{"formula": "Pd₃Bi₂Se₂", "sg": "I2₁3, no. 199", "xc": "r2SCAN", "calculated energy band gap [eV]": 0.00, "lab value": "Pd3Bi2Se2 (C2/m): band gap = 0 eV (a metal, no gap)"}
{"formula": "Cs₂SiP₂", "sg": "Ibam, no. 72", "xc": "HSE06", "calculated energy band gap [eV]": 2.04}
{"formula": "SrIr₄In₂Ge₄", "sg": "I4̄2m, no. 121", "xc": "r2SCAN", "calculated energy band gap [eV]": 0.23, "lab value": "band gap = 0.25 eV (optical)"}
{"formula": "YbMgCdP2", "sg": "P3m1", "xc": "HSE06", "calculated energy band gap [eV]": 1.26}